First-principles data

We ran DFT (LDA) on rhombohedral Bi2S3 (bismuth sulfide) (No. 166) (remark: without LO-TO splitting) and found that its highest zone-center phonon is 272 cm-1.
We ran r2SCAN+rVV10 on trigonal InGa3TeSe3 (No. 156) (biaxially strained by +0.75% in the (0001) plane) (remark: without LO-TO splitting) and found that its highest zone-center phonon is 294 cm-1.
When NiAs-type MgTe (P63/mmc) (+2% biaxial strain in the (10-10) plane) is calculated with DFT-PBEsol (remark: without LO-TO splitting), the highest zone-center phonon is 296 cm-1.
Measurements on Si0.5Ge0.5 (diamond-type random alloy, Fd-3m) find a highest zone-centre phonon of 490 cm⁻¹ (film, 300 K, Raman scattering). We ran Tersoff (force field) on trigonal ordered Si0.5Ge0.5 (No. 156) (biaxially strained by +3.6% in the (0001) plane) (remark: without LO-TO splitting) and found that its highest zone-center phonon is 456 cm-1.
Experimentally, ZnSe (zincblende, F-43m) has a highest zone-centre phonon of 207 cm⁻¹ (Raman scattering). When hexagonal ZnSe is calculated with DFT (LDA) (remark: without LO-TO splitting), the highest zone-center phonon is 231 cm-1.
When TaSi (Fm-3m) is calculated with WC (remark: without LO-TO splitting), the highest zone-center phonon is 368 cm-1.
Experimentally, unstrained CuAlO2 (delafossite, R-3m) has a highest zone-centre phonon of 767 cm⁻¹ (powder, Raman spectroscopy). When 2H-CuAlO2 (P63/mmc) (-1.2% biaxial strain in the (0001) plane) is calculated with DFT-r2SCAN (remark: without LO-TO splitting), the highest zone-center phonon is 878 cm-1.
We ran MACE-MPA-0 (machine-learned potential) on Pb2ZrTiO6 (Pmm2) (started as Pmm2) (remark: without LO-TO splitting) and found that its highest zone-center phonon is 739 cm-1.
We ran DFT-r2SCAN on tetragonal CoZrP2 (cobalt zirconium phosphide) (No. 129) (remark: without LO-TO splitting) and found that its highest zone-center phonon is 391 cm-1.
When rhombohedral intermetallic Co2AgCu2 (No. 166) is calculated with EAM (force field) (remark: without LO-TO splitting), the highest zone-center phonon is 289 cm-1.
When CuAu-I-type GaAs0.5Sb0.5 (biaxially strained by -1.2% in the (001) plane) is calculated with DFT-r2SCAN (remark: without LO-TO splitting), the highest zone-center phonon is 249 cm-1.
When Ti2InC MAX phase is calculated with DFT-PBEsol (remark: without LO-TO splitting), the highest zone-center phonon is 650 cm-1.
When HfZr (R-3m) is calculated with DFT-PBEsol (remark: without LO-TO splitting), the highest zone-center phonon is 129 cm-1.
When orthorhombic CdHg2Zn2Te5 (cadmium mercury zinc telluride) (No. 44) (+2.25% axial strain in the [100] direction) is calculated with DFT-r2SCAN (remark: without LO-TO splitting), the highest zone-center phonon is 173 cm-1.
When rhombohedral ordered Ga0.5Al0.5N (No. 166) (same cell size and shape as ScAlN2) is calculated with rev-vdW-DF2 (remark: without LO-TO splitting), the highest zone-center phonon is 589 cm-1.
When trigonal intermetallic NiAl2 (No. 164) (-0.8% axial strain in the [0001] direction) is calculated with DFT-PBEsol (remark: without LO-TO splitting), the highest zone-center phonon is 369 cm-1.
We ran PET-OMAD-S (machine-learned potential) on orthorhombic Ta3WS8 (tantalum tungsten sulfide) (No. 65) (remark: without LO-TO splitting) and found that its highest zone-center phonon is 460 cm-1.
We ran PET-OMat-S (machine-learned potential) on ReAg (Pm-3m) (remark: without LO-TO splitting) and found that its highest zone-center phonon is 194 cm-1.
Measurements on unstrained Se (trigonal, P3121) find a highest zone-centre phonon of 233 cm⁻¹ (vibrational spectroscopy). When gray selenium (Se) (biaxially strained by -1.2% in the (10-10) plane) is calculated with PBE+D3(BJ) (remark: without LO-TO splitting), the highest zone-center phonon is 207 cm-1.
When tetragonal ordered In0.5Al0.5Sb (No. 115) (-1% axial strain in the [100] direction) is calculated with PET-MAD-S 1.6 (machine-learned potential) (remark: without LO-TO splitting), the highest zone-center phonon is 311 cm-1.
We ran PET-OMAD-S (machine-learned potential) on tetragonal HfTlAlP2 (hafnium thallium aluminum phosphide) (No. 115) (remark: without LO-TO splitting) and found that its highest zone-center phonon is 315 cm-1.
We ran MACE-MPA-0+D3(BJ) (machine-learned potential) on monoclinic Y2Sc3N5 (yttrium scandium nitride) (No. 12) (remark: without LO-TO splitting) and found that its highest zone-center phonon is 571 cm-1.
We ran DFT-PBEsol on tetragonal CoNiSi4 (cobalt nickel silicide) (No. 123) (biaxially strained by -3% in the (001) plane) (remark: without LO-TO splitting) and found that its highest zone-center phonon is 433 cm-1.
We ran PET-MAD-S 1.6 (machine-learned potential) on CdHgS2 (P3m1) (+1.6% biaxial strain in the (10-10) plane) (remark: without LO-TO splitting) and found that its highest zone-center phonon is 285 cm-1.
When tetragonal ordered PbS0.25Se0.75 (No. 123) is calculated with DFT-r2SCAN (remark: without LO-TO splitting), the highest zone-center phonon is 174 cm-1.
We ran PET-OMAD-S (machine-learned potential) on rhombohedral ordered Ge0.75Si0.25 (No. 160) (-3% biaxial strain parallel to (10-10), zero out-of-plane strain) (remark: without LO-TO splitting) and found that its highest zone-center phonon is 416 cm-1.
We ran DFT-PBE on trigonal Al3AsSb2 (No. 156) (biaxially strained by +3% in the (11-20) plane) (remark: without LO-TO splitting) and found that its highest zone-center phonon is 317 cm-1.
When rhombohedral ordered In0.5Ga1.5O3 (No. 146) (+2.4% axial strain in the [0001] direction) is calculated with DFT-PBE (remark: without LO-TO splitting), the highest zone-center phonon is 614 cm-1.
We ran rev-vdW-DF2 on tetragonal intermetallic CaHfCd2Sn4 (No. 123) (remark: without LO-TO splitting) and found that its highest zone-center phonon is 167 cm-1.
In the lab, AgGaSe2 (I-42d) shows a highest zone-centre phonon of 252.1 cm⁻¹ (polarised infrared spectroscopy). We ran DFT (LDA) on chalcopyrite AgGaSe2 (remark: without LO-TO splitting) and found that its highest zone-center phonon is 248 cm-1.
We ran PET-MAD-S 1.6 (machine-learned potential) on monoclinic Zr4Ta3N7 (zirconium tantalum nitride) (No. 12) (remark: without LO-TO splitting) and found that its highest zone-center phonon is 537 cm-1.
When zinc-blende Sn0.5Ge0.5 is calculated with DFT-PBE (remark: without LO-TO splitting), the highest zone-center phonon is 219 cm-1.